{"formula": "Ag7Pd2", "sg": "I4/mmm", "xc": "PET-OMat-S (machine-learned potential)", "frequency of the lowest Γ-point optical mode (negative values denote imaginary frequencies) [1/cm]": 35.95}
{"formula": "Re4Fe2PtNi3", "sg": "P4mm", "xc": "r²SCAN", "magnetic moment per atom [μ_B/atom]": 0.5}
{"formula": "UBiTe", "sg": "P4/nmm", "case": "(001) in-plane biaxial strain of +3%", "measured": "unstrained UBiTe (P4/nmm): saturation moment per atom = 0.7333 μB (single crystal, along c, 2 K, VSM magnetisation against field)", "xc": "HISS", "magnetic moment per atom [μ_B/atom]": 1.0}
{"formula": "CoPtNi2Si4", "sg": "Pm", "case": "-2% uniaxial strain along [100]", "xc": "r²SCAN", "a-axis length [Å]": 5.104, "lattice parameter b [Å]": 3.402, "cell length c [Å]": 5.763, "volumetric mass density [g/cc]": 8.030, "average nearest-neighbour interatomic distance [Å]": 2.287, "shortest bond length from Co to its first coordination sphere [Å]": 2.288}
{"formula": "SnPtS3Te", "sg": "P3m1", "case": "+1.6% [11-20] uniaxial strain", "xc": "DFT-LDA", "V/N [Å³ per atom]": 21}
{"formula": "Ni5CuIn2", "sg": "R-3m", "xc": "GGA-PBEsol", "V/N [Å³ per atom]": 13}
{"formula": "W2Mo2Ni", "sg": "P1", "xc": "HSE", "computed E_g [eV]": 0.0}
{"formula": "zinc cyanamide", "sg": "R-3m", "xc": "rev-vdW-DF2", "volumetric mass density [g/cc]": 4.090, "average nearest-neighbour interatomic distance [Å]": 1.471, "a-axis length [Å]": 3.245, "cell length c [Å]": 14.07, "average distance from the Zn site to its 2 nearest neighbors [Å]": 2.178}